We ran r²SCAN on AlMoO4 (space group P-1) and found that its compression modulus is 234 GPa. When B2 Re2 Ru1 (space group #194) (spin polarization neglected) is calculated with r²SCAN, the compression modulus is 357 GPa. We ran r²SCAN on GdPtCu3Be (space group R3m) and found that its compression modulus is 140 GPa. We ran r²SCAN on Co2 Si2 Ti1 (space group #139) and found that its compression modulus is 196 GPa. When B6 Cr1 Mo2 (space group #191) is calculated with r²SCAN, the compression modulus is 281 GPa. When B1 Be1 Hf1 (space group #194) is calculated with r²SCAN, the compression modulus is 188 GPa. We ran GGA-PBE on B8 Be3 (space group #215) (spin polarization neglected) and found that its compression modulus is 214 GPa. In experiments on CdTiO3 (phase not stated), the bulk modulus is 214 GPa. When ferroelectric perovskite CdTiO3 (space group #33) is calculated with r²SCAN, the compression modulus is 169 GPa. When hexagonal CoNiP (space group P-62m) is calculated with r²SCAN, the compression modulus is 237 GPa. We ran r²SCAN+U on low-temperature clinopyroxene LiVSi2O6 and found that its compression modulus is 103 GPa. When Fe1 O4 Os1 (space group #149) is calculated with r²SCAN+U, the compression modulus is 238 GPa. We ran r²SCAN on Cu2 Eu1 (space group #74) and found that its compression modulus is 61 GPa. When Be1 C1 Zr1 (space group #194) is calculated with r²SCAN, the compression modulus is 214 GPa. Experiment gives CuS2 (Pa-3) a bulk modulus of 99 GPa (powder, synchrotron X-ray diffraction in a diamond anvil cell to 29.6 GPa). When pyrite CuS2 is calculated with GGA-PBE, the compression modulus is 77 GPa. When Al2 Ho3 (space group #136) is calculated with GGA-PBE, the compression modulus is 61 GPa. When Ag1 Cs2 Cu1 O4 (space group #38) is calculated with r²SCAN+rVV10, the compression modulus is 34 GPa. We ran r²SCAN on Al2 O7 Si2 (space group #162) and found that its compression modulus is 183 GPa. When alpha-Li3N is calculated with GGA-PBE, the compression modulus is 56 GPa. We ran r²SCAN on Be3 Cr1 (space group #194) (spin polarization neglected) and found that its compression modulus is 161 GPa. When Eu2 I1 P1 (space group #166) is calculated with r²SCAN, the compression modulus is 33 GPa. Experiment gives MoP (P-6m2) a bulk modulus of 213 GPa (WC-type hexagonal, powder, 300 K, high-pressure synchrotron XRD). We ran r²SCAN on hexagonal MoP and found that its compression modulus is 230 GPa. We ran GGA-PBE on Zr3Si2 (space group P4/mbm) and found that its compression modulus is 134 GPa. When Eu1 Na1 O6 Ti2 (space group #26) is calculated with r²SCAN, the compression modulus is 158 GPa. We ran r²SCAN on Be3 Fe1 (space group #221) and found that its compression modulus is 154 GPa.